Simulation summary

1. K3GaBr4 (Pm-3m): r2SCAN+rVV10 density 3.13 g/cm³, energy above competing phases 67 meV/atom, cohesive energy 3.06 eV/atom
2. orthorhombic PdBr2F (Immm): r2SCAN+rVV10 energy of formation -0.73 eV/atom
3. tetragonal BeAs (P4/nmm): r2SCAN+rVV10 energy of formation 0.08 eV/atom
4. tetragonal CaSc2P2 (I4/mmm): r2SCAN meta-GGA net moment 0.00 μB/atom
5. orthorhombic NaHoTi2O6 (Pbcm): r2SCAN meta-GGA density 5.72 g/cm³, energy above competing phases -25 meV/atom
6. tetragonal TlInSe2 (I4/mcm): r2SCAN+rVV10 density 7.11 g/cm³, energy above competing phases -41 meV/atom, cohesive energy 3.27 eV/atom; vs measured: density = 7.18 g/cm³ (tetragonal, single crystal, 293 K)
7. tetragonal ScMgH4 (P4/mmm): phonons alone in PBEsol, at 300 K mean free path of electrons at 300 K 10.5 nm
8. LaBi3S6 (P21/c): a learned potential, on a structure that the potential relaxed and DFT didn't volume by a learned potential, on a structure that it relaxed and DFT didn't 24.70 Å³ per atom, formation energy by a learned potential, on a structure that it relaxed and DFT didn't -0.853 eV per atom, energy above rivals by a learned potential, on a structure that it relaxed and DFT didn't 11 meV per atom
9. tetragonal ZrO2 (I4_1/amd): PET-MAD, harmonic (on a structure that the potential relaxed and DFT didn't) lowest optical phonon at Γ (negative if imaginary) by a learned potential 122 cm⁻¹, highest phonon at Γ without the LO shift by a learned potential 614 cm⁻¹, lowest phonon among the waves that double the cell (negative if imaginary) by a learned potential -2 cm⁻¹, top of the phonon spectrum by a learned potential 815 cm⁻¹; vs measured: ZrO2 (monoclinic, P21/c): highest zone-centre phonon = 753 cm⁻¹ (powder, Raman spectroscopy)
10. monoclinic ordered SnSe0.5S0.5 (P2_1/m): rev-vdW-DF2 energy of formation -0.50 eV/atom
11. trigonal GaNH2 (P3m1): r2SCAN+D4 net moment 0.00 μB/atom
12. orthorhombic YbBr2 (Pbcn): r2SCAN+rVV10 share of the heat-carrying phonons' scattering that is by four-phonon collisions at 300 K by the Boltzmann equation in r2SCAN 17 %, lattice thermal conductivity in its best direction at 300 K by the Boltzmann equation in r2SCAN 0.89 W/(m K)